Simulation summary

When Si1 Sr1 Zn3 (I4mm) is calculated with GGA-PBEsol, the formation energy is -0.32 eV per atom. When B1 F1 Se1 (R3m) is calculated with r2SCAN+D3(BJ), the volume is 15.8 Å³ per atom. When ordered Ga0.5Al0.5Sb (P3m1) (+2% [0001] uniaxial strain) is calculated with HSE, the average Poisson strain is -0.327 %. We ran r²SCAN on Lu4NO3 (Pm-3m) and found that its formation energy is -2.71 eV per atom. When Hf1 Nb1 O4 (I-4m2) (at a pressure of 8 GPa) is calculated with PBEsol+DMFT, the largest paramagnetic-state d-shell local moment at long times is 0.566 μB, the largest equal-time local magnetic moment of any d shell is 1.484 μB and the effective mass enhancement is 1.680. When Ca1 Cs1 H4 Rb1 (I4mm) is calculated with GGA-PBEsol, the average electron effective mass is 0.73 m_0. We ran PET-MAD-S 1.6 (machine-learned potential) on Rh2CuAl4 (P4/mmm) and found that its volume is 14.6 Å³ per atom. When Hf3 S1 Te5 (P3m1) is calculated with BEEF-vdW, the density of states N(E) averaged over approximately EF ± 0.2 eV is 0.234 states/eV per atom. When Pt1 W2 (I4/mcm) is calculated with GGA-PBEsol, the C33 is 599.7 GPa, the C44 is 127.4 GPa, the Poisson's ratio from the Hill-averaged bulk and shear moduli is 0.374, the longitudinal acoustic velocity (polycrystalline average) is 4.620 km s⁻¹, the isotropic aggregate VS is 2.071 km s⁻¹ and the θD from elastic constants is 275.6 K. We ran r²SCAN on BaSrCuAg (F-43m) (on the lattice of BaSrPdAg) and found that its computed VBM–CBM gap is 0.00 eV. When P1 Rb1 Sn1 (P3m1) is calculated with r²SCAN, the computed VBM–CBM gap is 0.97 eV. When ordered Sn0.5Ge0.5 (P-6m2) (-1.5% [0001] uniaxial strain) is calculated with HSE, the density of states N(E) averaged over approximately EF ± 0.2 eV is 0.019 states/eV per atom. We ran PET-MAD-S 1.6 (machine-learned potential) on Cd1 S4 Te2 Zn5 (P3m1) and found that its volume is 23.2 Å³ per atom. We ran QSGW on F6 Mg1 Sn1 (P312) and found that its computed VBM–CBM gap is 11.59 eV. When Ge1 Si3 Ta1 W1 (P4mm) ((100) biaxial strain, ε = -0.8%) is calculated with r2SCAN+SOC, the density of states N(E) averaged over approximately EF ± 0.2 eV is 0.208 states/eV per atom. We ran MACE-MPA-0 (machine-learned potential) on Cs2NaFeCl6 double perovskite (Fm-3m) (sheared by +1.5% between the [001] and [110] axes) and found that its lowest zone-center optical phonon frequency (negative if imaginary) is 31.13 1/cm. When Lu4S4TeSe (C2/m) is calculated with GGA-PBEsol, the direction-averaged optical dielectric constant is 7.379 and the orientationally averaged refractive index in the long-wavelength limit is 2.716. When Ti2 Zn1 (P63/mmc) is calculated with MACE-MPA-0 (machine-learned potential), the C44 is 52.94 GPa, the Poisson's ratio from the Hill-averaged bulk and shear moduli is 0.278, the longitudinal acoustic velocity (polycrystalline average) is 5.842 km s⁻¹, the isotropic aggregate VS is 3.242 km s⁻¹ and the θD from elastic constants is 425.0 K. We ran HSE on Co2 Mg1 Mn1 (P4/mmm) (remark: doubtful: it relaxed to a cell whose proportions differ from the given one's by over 8%; without LO-TO splitting) and found that its maximum zone-center phonon frequency (no LO-TO splitting) is 247 1/cm. We ran HSE on As1 S1 Sc2 (R-3m) and found that its density of states N(E) averaged over approximately EF ± 0.2 eV is 0.303 states/eV per atom and its average band velocity magnitude at EF is 7.537 10⁵ m/s. When Ca1 Ru2 Zr2 (I4/mmm) is calculated with r2SCAN-L, the computed VBM–CBM gap is 0.00 eV. When LaAlSn (P-6m2) is calculated with vdW-DF3-opt1, the formation energy is -0.62 eV per atom. When Ag1 Al1 Se2 (P-4m2) ((001) biaxial strain, ε = +1.5%) is calculated with GGA-PBEsol, the E_strain is 1.928 meV atom⁻¹ and the average in-plane normal stress (+ tensile, − compressive) is 0.852 GPa. When Mg2AuGaSe4 (I-42m) is calculated with PET-OMat-S+D3(BJ) (machine-learned potential), the volume is 25.1 Å³ per atom. In experiments on TaGe2 (P6222) at ambient pressure, the volume is 15.79 Å³/atom (diffraction). We ran HSE12s on TaGe2 (P6222) (at 10 GPa) and found that its volume is 15.1 Å³ per atom. When Ba2 Ca1 S3 (P-3m1) is calculated with r2SCAN0, the computed Eg^dir is 4.334 eV. We ran GGA-PBEsol on O4 Sc1 Ta1 (I-4m2) (remark: doubtful) and found that its average electron effective mass is 0.48 m_0. We ran GGA-PBEsol on BaCa4O5 (C2/m) and found that its bulk elastic modulus is 99 GPa. We ran rev-vdW-DF2 on C1 Ge2 Sn3 (I-4m2) and found that its θD from elastic constants is 267.1 K. We ran GGA-PBEsol on Ba2 Bi1 O6 Os1 (R-3) (+0.75% [1-100] uniaxial strain) (remark: not the ground state; doubtful: the gap is so narrow that the bands may be crossed or inverted) and found that its computed VBM–CBM gap is 0.14 eV. We ran HSE on CoInSi (P21/m) (+3% biaxial strain in the (010) plane, other dimensions held) and found that its computed VBM–CBM gap is 0.00 eV. We ran r²SCAN on O4 Pt1 Ru1 (Cmmm) ((001) biaxial strain, ε = -1.2%) (remark: without LO-TO splitting) and found that its maximum zone-center phonon frequency (no LO-TO splitting) is 764 1/cm.